First-principles data

Yb2Au (Pnma)
functional: r2SCAN
formation enthalpy: -0.72 eV/atom

RbAgCl3 (I4/mmm)
functional: r2SCAN+rVV10
mass density: 3.86 g/cm^3
signed distance to the hull of all other phases (positive above): -31 meV per atom
cohesive energy per atom: 2.95 eV/atom
N(E_F): 0.21 per eV per atom

BaMg5As4 (I-4m2)
functional: HSEsol
calculated smallest direct band-gap energy E_g,dir: 1.69 eV
mass density: 3.80 g/cm^3
signed distance to the hull of all other phases (positive above): 52 meV per atom

HfCo6Ge6 (P6/mmm)
functional: r2SCAN
atomic volume: 12.8 Å³ per atom

thallium(III) fluoride (TlF3) (C2), spin polarisation off
functional: r2SCAN+rVV10
atomic volume: 12.4 Å³ per atom
experimental value: TlF3 (Pnma): volume = 12.25 Å³/atom (diffraction)

Gd3B2N4 (Immm)
functional: r2SCAN
bulk modulus B: 165 GPa

Ba3Lu2Hf3O12 (P21/m), no spin
functional: HSE06
atomic volume: 14.6 Å³ per atom

Mn2ScOsO6 (R3)
functional: r2SCAN+U
atomic volume: 11.4 Å³ per atom

Gd2CuAuGe2 (Pmc2_1)
functional: r2SCAN
net spin moment: 0.01 μ_B/atom

Cs5GdS4 (I-4)
functional: PBE
mass density: 3.64 g/cm^3
signed distance to the hull of all other phases (positive above): 33 meV per atom
cohesive energy per atom: 3.27 eV/atom

Mg3As2Cl12 (P3)
functional: r2SCAN+rVV10
atomic volume: 25.1 Å³ per atom

LaBr2F (P6_3/mmc)
functional: r2SCAN
mass density: 4.68 g/cm^3
signed distance to the hull of all other phases (positive above): -6 meV per atom
cohesive energy per atom: 4.92 eV/atom

Cs2BeMn2Se4 (P4_2/mcm)
functional: r2SCAN+rVV10
net spin moment: 0.00 μ_B/atom

ZnNi(CN)2 (P-4m2)
functional: r2SCAN
atomic volume: 12.1 Å³ per atom

Cs4BiSbCl12 (P4/mmm)
functional: HSE06
calculated smallest direct band-gap energy E_g,dir: 1.47 eV

K2Ti3F12 (I4mm)
functional: r2SCAN+U
formation enthalpy: -3.52 eV/atom

ZrTa7WS (P4/nmm), spin polarisation off
functional: PBE
atomic volume: 18.3 Å³ per atom

LiMnCrF6 (P-42_1m)
functional: r2SCAN+U
atomic volume: 11.4 Å³ per atom

CsIO4 (I41/a)
functional: r2SCAN
formation enthalpy: -0.75 eV/atom

LiGdSe2 (R-3m)
functional: r2SCAN
maximum magnetic moment on an individual atom: 6.99 μ_B
volume magnetization μ_0M: 0.00 T
energy by which FM order is favored over the best competing order: -1 meV per magnetic atom

Cu3Ni2S12 (P2/m)
functional: r2SCAN+rVV10
formation enthalpy: -0.23 eV/atom

CaBi2SeS3 (R3m)
functional: HSE06+D3
net spin moment: 0.00 μ_B/atom

Cs2CoFe2O6 (I-42d)
functional: r2SCAN linear response, Monte Carlo
linear-response Néel temperature T_N: 1382 K

Na5Ca3Mn2Se10 (C2/m)
functional: r2SCAN
remark: the magnetic order is undecided
net spin moment: 0.26 μ_B/atom

LiScAl2O5 (Cmcm)
functional: r2SCAN
formation enthalpy: -3.24 eV/atom

MgFeNi6H2 (Fm-3m)
functional: r2SCAN
formation enthalpy: -0.09 eV/atom

EuMg (Pm-3m)
functional: r2SCAN
maximum magnetic moment on an individual atom: 7.05 μ_B
volume magnetization μ_0M: 0.00 T
magnitude of the spin polarisation P at the Fermi energy: 0.0 %
energy by which FM order is favored over the best competing order: -81 meV per magnetic atom

Zr5Sb3 (P6_3/mcm)
functional: r2SCAN
net spin moment: 0.16 μ_B/atom

CsTlOF2 (Cmcm)
functional: HSE06
formation enthalpy: -1.77 eV/atom

Tl2PbSnS4 (P2_12_12)
functional: r2SCAN+rVV10
atomic volume: 27.1 Å³ per atom

Cs3Sc2Sb3 (C2/m)
functional: r2SCAN
signed distance to the hull of all other phases (positive above): 61 meV per atom

BeGeP2 (Pna2_1)
functional: r2SCAN
atomic volume: 17.5 Å³ per atom